First-principles data

PBE0 run on rhombohedral ScIn₃O₆ (space group R3, No. 146), (0001) in-plane biaxial strain of +0.8% finished: theoretical energy gap = 4.14 eV
CHGNet 0.3.0 (machine-learned potential) run on cubic YSn₃, -1.2% strain applied along the [111] axis finished: lowest optical phonon frequency at Γ (imaginary shown as negative) = -33.17 1/cm
r²SCAN+D3(BJ) run on trigonal AuAlTe₂ (space group P3m1, No. 156), (0001) in-plane biaxial strain of -3.6% finished: density of electronic states g(E) within roughly 0.2 eV on either side of the Fermi level = 0.220 states/eV per atom, mean Fermi speed = 3.397 10⁵ m/s
DFT (r2SCAN) run on tetragonal Ca₂HgH₆ (space group I4/mmm, No. 139) finished: density of electronic states g(E) within roughly 0.2 eV on either side of the Fermi level = 0.060 states/eV per atom
DFT (PBE) run on rhombohedral Sn₃Si₄Ge₇ (space group R3m, No. 160), (0001) in-plane biaxial strain of +1.6% finished: theoretical energy gap = 0.00 eV
SevenNet-0+D3(BJ) (machine-learned potential) run on orthorhombic Li₂HgGeO₄ (space group C222₁, No. 20), +3% strain applied along the [010] axis finished: volume per atom = 12.9 Å^3/atom
r²SCAN+rVV10 run on TaMoS3Se (space group P3m1) finished: density of electronic states g(E) within roughly 0.2 eV on either side of the Fermi level = 0.406 states/eV per atom
DFT (PBEsol) run on TaWS₃Se, 2D sheet, +1% in-plane uniaxial strain perpendicular to the shortest lattice vector finished: unit cell dimension a = 3.254 Å, cell parameter along the b axis = 5.715 Å, average nearest-neighbor distance = 2.440 Å, distance between the outermost atomic planes = 3.257 Å, minimum distance from W to its nearest neighbors = 2.413 Å, longest W–X distance (X = first-shell neighbor) = 2.551 Å
PBE0@PBE run on tungsten telluride, 2D sheet, biaxially strained in plane by +0.8% finished: VBM depth below vacuum = 5.26 eV
DFT (PBE) run on hexagonal ZrWO₂ (space group P-6, No. 174), under 4 GPa finished: density of electronic states g(E) within roughly 0.4 eV on either side of the Fermi level = 0.562 states/eV per atom
GFN1-xTB (tight binding) run on GeSi3 (space group P2/m), -1% uniaxial strain along [100] finished: lowest optical phonon frequency at Γ (imaginary shown as negative) = 66.86 1/cm
PET-MAD-S 1.6 (machine-learned potential) run on orthorhombic W₃Ti₅Si₆Ge₂ (space group Pmm2, No. 25) finished: volume per atom = 15.0 Å^3/atom
DFT (PBEsol) run on hexagonal mercuric sulfide (space group P6₃mc, No. 186) finished: volume per atom = 25.5 Å^3/atom [experiment: HgS (F-43m): volume = 25.05 Å³/atom (diffraction)]
DFT (PBEsol) run on orthorhombic gadolinium scandate (space group Pnma, No. 62) finished: longest Gd–X distance (X = first-shell neighbor) = 2.853 Å
PET-OMAD-S (machine-learned potential) run on rhombohedral Ga₄PAs₃ (space group R3m, No. 160), -3% strain applied along the [0001] axis finished: elastic strain energy = 7.635 meV atom⁻¹, stress along the uniaxial loading direction (positive for tension) = -3.719 GPa
DFT (PBEsol) run on cubic cadmium(II) oxide (space group F-43m, No. 216), (001) in-plane biaxial strain of +0.75% finished: volume per atom = 16.3 Å^3/atom [experiment: unstrained CdO (Fm-3m): volume = 12.94 Å³/atom (diffraction)]